Crystal, Symmetry, Case, Functional, Remark, Result, observed
Tl2Ca3O6, Pbam, -, r2SCAN, -, shear modulus 49.2 GPa; tensile modulus 129 GPa; negative ratio of transverse to axial strain 0.31; calculated density 6.68 g cm⁻³; modulus of hydrostatic compression 112 GPa; elastic anisotropy (universal index) 0.45, -
Ba6ZnCo5Si6O24, P1, -, r2SCAN+U, -, energy separation between the spin-up and spin-down valence band maxima 0.03 eV; energy separation between the spin-up and spin-down conduction band minima 0.00 eV, -
GeSeF, C2/m, -, r2SCAN+rVV10, -, second-order elastic constant C46 -3.7 GPa, -
LaGdTl6, P4/mmm, -, r2SCAN, -, N(E_F) 0.51 per eV per atom, -
La3NiFeS7, P63, -, HSE06, -, theoretical band gap 2.48 eV, -
C6H14Mo2N2O8S4Zn, P2_1, -, r2SCAN+rVV10, -, cell volume per atom 11.1 Å^3/atom, "volume = 11.39 Å³/atom (93 K, diffraction)"
Ba3NbV2O9, Cm, -, r2SCAN+U, -, second-order elastic constant C44 96.9 GPa; second-order elastic constant C55 94.5 GPa; second-order elastic constant C66 105 GPa; second-order elastic constant C15 13.1 GPa; second-order elastic constant C25 -16.0 GPa; second-order elastic constant C35 -0.7 GPa, -
Nb5H4, I4/m, -, r2SCAN, -, ε_2^inter(3 eV) 17; ε_2^inter(5 eV) 10, -
Y4Mg, R-3m, -, r2SCAN, -, absorption cross section per unit volume of a small sphere in water from 400 to 700 nm 21 μm²/μm³; absorption cross section per unit volume of a small sphere in water from 700 to 1350 nm 5.6 μm²/μm³, -
ScHf3Ni4, Pm, -, r2SCAN, -, average interband ε₂ between 800 and 2500 nm 41, -
AgGa2, P-3m1, -, r2SCAN, -, K_0 78 GPa, -
AuSnF, C2, 119Sn Mössbauer spectroscopy, r2SCAN, -, mean IS (vs. CaSnO3 or SnO2) 2.59 mm/s, -
CaLa2Pt4Ge3, P-4m2, -, r2SCAN, -, DOS at E_F with SOC 0.54 per eV per atom, -
Sr2HgSb2, Cmc2_1, -, r2SCAN+rVV10, -, theoretical band gap 0.40 eV, -
C12H18N4O6, P2_1/c, -, r2SCAN+rVV10, -, N 2p orbital occupancy per atom 3.2; occupied N 2p band centre relative to the VBM -3.87 eV, -
Sc3CoIn3Sn2, P-62m, -, r2SCAN, -, logarithmic volume derivative of the magnetic moment 3.59; modulus of hydrostatic compression 74.4 GPa, -
C6H8Br2Cl4N4Pd, C2/c, -, r2SCAN+rVV10, -, Pd 4d orbital occupancy per atom 8.8; occupied Pd 4d band centre relative to the VBM -1.38 eV; C 2p orbital occupancy per atom 2.5; occupied C 2p band centre relative to the VBM -5.73 eV; N 2p orbital occupancy per atom 3.5; occupied N 2p band centre relative to the VBM -6.91 eV, -
CsWBr6, C2/c, -, HSE06, -, maximum absolute local magnetic moment on W (atomic-sphere integration) 0.68 Bohr magnetons, -
TaRu2Au, P4/mmm, -, r2SCAN, -, ε_2^inter(0.5 eV) 22; ε_2^inter(0.75 eV) 29; ε_2^inter(1 eV) 29; ε_2^inter(1.25 eV) 26; ε_2^inter(1.5 eV) 30; ε_2^inter(2 eV) 38, -
Y4GeTe2S, P2/m, -, r2SCAN+rVV10, -, K_0 74 GPa, -
Nb15Ru, Pm-3m, -, r2SCAN, "metallic, and in good metals electrons carry most of the heat", κ_el at 300 K from the Wiedemann–Franz relation 34 W/m-K; K/G 5.41; compressional wave velocity 5.10 km s⁻¹; transverse wave speed c_T 1.96 km s⁻¹; Debye sound velocity v_D 2.23 km s⁻¹; Debye temperature θ_D 255 K; minimum lattice thermal conductivity 0.74 W/m-K, -
Pd8Zn2Al, C2/m, -, r2SCAN, -, Al quadrupolar coupling magnitude 3.83 MHz; frequency of the uppermost Al NQR line 1.07 MHz, -
Tb2Pt7In16, Cmmm, -, r2SCAN, -, ΔH_f -0.66 eV/atom, -
V2Au3, P4/nmm, -, r2SCAN, -, V-3d N(E_F) per eV per V atom 0.90; Au-5d N(E_F) per eV per Au atom 0.078, -
C2H8N2S2Zn2, Pbca, -, r2SCAN+rVV10, -, cell volume per atom 10.4 Å^3/atom, "volume = 10.70 Å³/atom (295 K, diffraction)"
Ti3C2P, P6_3/mmc, -, r2SCAN, -, average interband ε₂ between 800 and 2500 nm 19, -
MgZr2Pd2Zn2, C2/m, -, r2SCAN, -, shear modulus 47.4 GPa; tensile modulus 126 GPa; negative ratio of transverse to axial strain 0.33; calculated density 7.51 g cm⁻³; modulus of hydrostatic compression 122 GPa; elastic anisotropy (universal index) 0.68, -
CsV3[BP2O8(OH)2]2·2H2O, C2/m, -, r2SCAN+U, -, electron effective mass along [010] 38 m_0, -
Nd(S2O7)(HSO4), P2_1/c, -, r2SCAN, -, hole effective mass at 6° from the c axis 7.7 m_0; m_h* (∥ b) 11 m_0; hole effective mass m_h* at 6° from the (100) normal 19 m_0, -
Ca2Ni3IrAs4, P-4m2, -, r2SCAN, -, (ρλ)_max (worst transport axis) 21.9 ×10⁻¹⁶ Ω m²; degree of transport spin polarisation -1 %, -
Hg3(AsO4)Br, P2_13, -, HSE06, -, theoretical band gap 3.01 eV, -
ZrNb3B4, Pmm2, -, r2SCAN, -, smallest boron–boron separation d_min 1.86 Å; minimum Nb–B interatomic distance 2.40 Å; minimum Zr–B interatomic distance 2.49 Å, -